First-principles data

- Rb₃KSe₂ (space group P4̄m2, tetragonal): PBEsol mean long-wavelength refractive index 1.844
- HfTi₂Te₆ (space group P3̄1m, trigonal), (0001) biaxial strain, ε = -2%: r2SCAN+D3(BJ) electronic density of states near the Fermi level (within about 0.2 eV) 0.402 states/eV per atom, mean in-plane stress (negative in compression) -1.900 GPa
- ZrAl2Si (space group Cmcm): HSE06 calculated electronic band gap 0.00 eV
- Ba₃Mg₂CdO₆ (space group C2, monoclinic): HSE06 volume 17.7 A^3/atom
- Na2YSbTe4 (space group P2/m): r2SCAN minimum optical phonon frequency ω_min at the Γ point (imaginary modes negative) 43.07 cm-1, mean electronic dielectric constant ε∞ 9.462, mean long-wavelength refractive index 3.076
- SnSiO₄ (space group I4̄, tetragonal), at p = 5 GPa: r2SCAN unit-cell edge length a 4.408 Å, c-axis length 8.496 Å, theoretical density 4.240 g/cm3, nearest-neighbor distance averaged over all atoms 1.677 Å, minimum distance from Si to its nearest neighbors 1.624 Å, longest Si–X distance (X = first-shell neighbor) 1.624 Å
- Pt2Si (space group P-62m): HSE06 volume 14.4 A^3/atom [expt.: Pt2Si (I4/mmm): volume 15.49 Å³/atom (diffraction)]
- RbAgPo (space group P4/nmm, tetragonal): r2SCAN calculated electronic band gap 0.60 eV